Simulation summary

When a 2D slab of Bi<sub>3</sub>SbSe<sub>6</sub> is calculated with r2SCAN (remark: doubtful), the ionisation energy is 5.96 eV.

Measurements on Sb2Te3 (R-3m) at ambient pressure find a volume of 31.24 Å³/atom (diffraction). We ran PET-MAD-S 1.6+D3(BJ) (machine-learned potential) on Sb<sub>2</sub>Te<sub>3</sub> [#166] (pressure: 2 GPa) and found that its average volume per atom is 30.9 Å^3/atom.

We ran SevenNet-l3i5 (machine-learned potential) on NbTi3Si4 [Pmmm] and found that its average volume per atom is 15.2 Å^3/atom.

When Sc4O4TeSe [Cmmm] is calculated with PBE (remark: doubtful), the electron effective mass is 2.04 mₑ.